Be27PoS26 (P3m1, no. 156) / G0W0 with spin-orbit coupling / computed band gap 3.73 eV
La4Ge4O5N6 (P213) / DFT (PBEsol) / computed least direct gap 3.20 eV
Cs2AgLuCl6 (Fm-3m, no. 225) / r2SCAN+rVV10 / energy of formation -2.22 eV/atom
BaCu (P6_3/mmc, no. 194) / DFT (PBEsol) / energy of formation -0.04 eV/atom
Ti4Mo5Al23 (P4/mmm, no. 123) / r2SCAN meta-GGA / shear modulus 84 GPa / Young's modulus 209 GPa
SrB2O4 (Pbcn), N on O's site / r2SCAN, against HSE06's band edges / defect's donor level, below the conduction-band bottom 6.12 eV / defect's acceptor level, above the valence-band top 3.02 eV / depth of N's deepest level 3.02 eV
Cu3Hg2Be2In2AlTe10 (C2, no. 5), H in an interstitial position / r2SCAN, against HSE06's band edges / defect's donor level, below the conduction-band bottom 0.76 eV / defect's acceptor level, above the valence-band top 0.72 eV / defect's deepest level, from the nearer band edge 0.72 eV / formation energy of interstitial H⁺ at the valence-band top 1.17 eV
ordered Rb0.5K0.5Se (P-62m, no. 189) / r2SCAN+rVV10 / energy of formation -1.11 eV/atom
W23Sn3Bi3 (P4/nmm, no. 129) / r2SCAN+rVV10 / elongation of the equilibrium shape 1 / share of the equilibrium shape on its main form of face 84 % / mean surface energy of the equilibrium shape 0.76 J/m²
(100) Ca3Pd12Ag surface (Im-3m, no. 229) / r2SCAN meta-GGA / surface energy 1.37 J/m2
Nb5Ge2B (I4/mcm) / r2SCAN meta-GGA / computed band gap 0.00 eV
(01-12) Hf9N8Te8 surface (R-3m, no. 166) / r2SCAN meta-GGA / surface energy 0.65 J/m2
Al4Ge3O12 (P2_12_12, no. 18) / r2SCAN meta-GGA / holes' distance to the next band at their edge 0.00 eV / holes' least distance to the next band, among the states near their edge 0.00 eV / distance from the holes' edge to the other spin's 0.00 eV
L12 CoPt3 / r2SCAN meta-GGA / net moment 0.77 μB/atom; vs experimental value: saturation moment per atom = 0.61 μB
FeSb8(BF4)7F36 (Pm) / r2SCAN+rVV10 (remark: the magnetic order is undecided) / largest atomic moment 3.75 μB
Zr2Fe2GeSi (Pmn21), (011) surface / r2SCAN meta-GGA / surface energy 2.12 J/m2